{"compound": "scandium aluminum oxide ScAlO3", "space_group": "R32", "measured": "ScAlO3 (Pnma): volume 9.30 Å³/atom (293 K, diffraction)", "method": "SevenNet-l3i5 (machine-learned potential)", "V/N [Å³ per atom]": 10.3}
{"compound": "strontium zirconium nickel phosphide SrZrNi4P4", "space_group": "C2/m", "system": "at 9 GPa", "method": "DFT-PBEsol", "V/N [Å³ per atom]": 13.0}
{"compound": "Ta3ZrC4", "space_group": "Cmmm", "method": "DFT-r2SCAN", "V/N [Å³ per atom]": 11.6}
{"compound": "rutile SnO2", "space_group": "P4_2/mnm", "measured": "volume 11.92 Å³/atom (diffraction)", "method": "DFT-r2SCAN", "V/N [Å³ per atom]": 12.1}
{"compound": "C", "space_group": "Ia-3", "measured": "C (Fd-3m): volume 5.67 Å³/atom (diffraction)", "method": "GFN1-xTB (tight binding)", "V/N [Å³ per atom]": 5.4}
{"compound": "AgAlO2", "space_group": "I4mm", "system": "at 8 GPa", "measured": "AgAlO2 (P63/mmc) at ambient pressure: volume 11.09 Å³/atom (diffraction)", "method": "PBE+D3(BJ)", "V/N [Å³ per atom]": 12.9}
{"compound": "ordered W0.5Mo0.5Se2", "space_group": "P-6m2", "system": "-1% biaxial strain in the (0001) plane", "method": "rev-vdW-DF2", "V/N [Å³ per atom]": 20.2}
{"compound": "ordered W0.5Mo0.5PAs", "space_group": "Cm", "system": "-1% uniaxial strain along [001]", "method": "vdW-DF-cx", "V/N [Å³ per atom]": 16.0}